Simulation summary

r2SCAN+rVV10 gives Nb2SnSb3 (space group Cm) a theoretical density of 8.17 g/cc, an energy relative to the most stable decomposition products of 27 meV per atom, a cohesive energy of 4.50 eV per atom and a density of states at the Fermi energy of 0.40 per eV per atom. hybrid DFT (HSE06) predicts that RbCuH2 (space group C2/c) has a computed minimum direct band gap of 2.65 eV. DFT (r2SCAN) gives NaYCu2As2 (space group P-3m1) a theoretical density of 5.54 g/cc, an energy relative to the most stable decomposition products of 4 meV per atom, a cohesive energy of 3.91 eV per atom and a density of states at the Fermi energy of 0.11 per eV per atom. r2SCAN+rVV10 with independent particles and HSE06's gap, at long wavelengths predicts that cubic perovskite cesium tin tribromide has a Δn(ω→0) in the IPA of 0.000 and a zero-frequency IPA refractive index n(0) of 2.55. r2SCAN+D4 gives BiAuBr6 (space group C2/c) a computed bandgap of 1.23 eV. DFT (r2SCAN) gives Sr2HfZrO6 (space group P21/c) an ε_inf of 4.16, a frequency of the lowest-lying optic mode at the zone centre of 91 cm-1, a highest phonon frequency at Γ with the non-analytical term correction of 800 cm-1 and a mean polar phonon frequency of 168 cm-1. r2SCAN+rVV10 gives Ba2ZrSe4 (space group I4/mmm) a theoretical density of 5.18 g/cc, an energy relative to the most stable decomposition products of 47 meV per atom and a cohesive energy of 5.08 eV per atom. the Wannier-Mott model (on r2SCAN's masses and permittivity) predicts that Na2ZnGe5 (space group I-42d) has an effective Bohr radius of the Mott-Wannier exciton of 50.2 Å and an E_b (Wannier-Mott) of 0.008 eV. DFT (r2SCAN) gives La4URu2 (space group C2/c) a site magnetic moment (max.) of 0.98 Bohr magnetons, a μ_0M of 0.00 T, a magnitude of the spin polarization at the Fermi level of 0.0 % and a ferromagnetic stabilization energy relative to the lowest competing magnetic order of -4.9 meV per magnetic atom. hybrid DFT (HSE06) predicts that beta-cadmium(II) hydroxide has a computed bandgap of 3.43 eV. Measurements on Cd(OH)2 (P-3m1) find a band gap of 4.45 eV (nanostructure, 40 nm, optical absorption). r2SCAN+U gives Li3CoMoO5 (space group P-1) a mean atomic volume of 9.2 Å³ per atom. r2SCAN+rVV10 gives RhNbO4 (space group I41md) a net spin moment of 0.00 μB per atom. r2SCAN, static, by perturbation theory predicts that NaLiV2O6 (space group R3) has a static Kurtz–Perry effective NLO coefficient d_KP of 22.46 pm/V and a maximum static SHG coefficient for parallel polarizations of 28.89 pm/V. DFT-PBEsol predicts that SrAuSi (space group P-6m2) has an Allen–Dynes logarithmic average frequency of 14.0 meV, a London penetration depth λ_L in the clean limit of 49 nm, a ξ_0 (clean limit) of 746 nm and a λ⟨ω²⟩ of 171 meV². DFT (r2SCAN) predicts that Hf3SiO8 (space group Cm) has a theoretical density of 9.06 g/cc, an energy relative to the most stable decomposition products of 57 meV per atom and a cohesive energy of 7.44 eV per atom. r2SCAN+rVV10, averaged at 300 K predicts that lithium tellurite (space group P21/c) has an avg. m_h* of 2.11 m0.